Calculated properties

At the DFT-PBE level, CdSnO3 in R32 (remark: doubtful) shows a harmonic mean of the directional hole effective masses of 1.792 m_e.
At the DFT-PBEsol level, Pd3Ru2NiSi3 in Pm, no. 6 shows an E_f of -0.54 eV/atom.
According to rev-vdW-DF2, PtSnWS6 in P3m1, no. 156 has a lattice constant a of 3.506 Å, a lattice parameter c of 16.85 Å, a mass density of 6.388 g cm⁻³ and an avg. NN distance rNN of 2.468 Å.
At the vdW-DF-cx level, Mn4SeTe3 in P4mm (on the lattice of Fe4SeTe3) shows a magnetization M of 0.75 Bohr magnetons per atom.
At the DFT (LDA) level, MgCdZn4O6 in P3m1, no. 156 (under uniaxial strain of +1.5% in the [1-100] direction) shows a calculated Eg of 0.25 eV.
According to DFT-PBEsol, LaRh3B in Pm-3m (+0.75% uniaxial strain along [001]) has a near-Fermi-level density of states (DOS, window half-width ≈ 0.2 eV) of 0.719 states/eV per atom, an elastic strain energy of 0.688 meV atom⁻¹ and a uniaxial stress σ (positive in tension) of 1.923 GPa.
According to PET-OMat-S+D3(BJ) (machine-learned potential), WMo3S8 in Imm2 (+1.5% uniaxial strain along [100]) has an elastic strain energy of 2.412 meV atom⁻¹ and a uniaxial stress σ (positive in tension) of 2.875 GPa.
At the PBE+D3(BJ) level, ordered Sb2S1.5Se1.5 in Pmc21, no. 26 (under uniaxial strain of +3.6% in the [001] direction) shows a calculated Eg of 0.83 eV. As measured, Sb2S1.5Se1.5 (alloy, Pnma) has a band gap of 1.33 eV (nanostructure, optical absorption).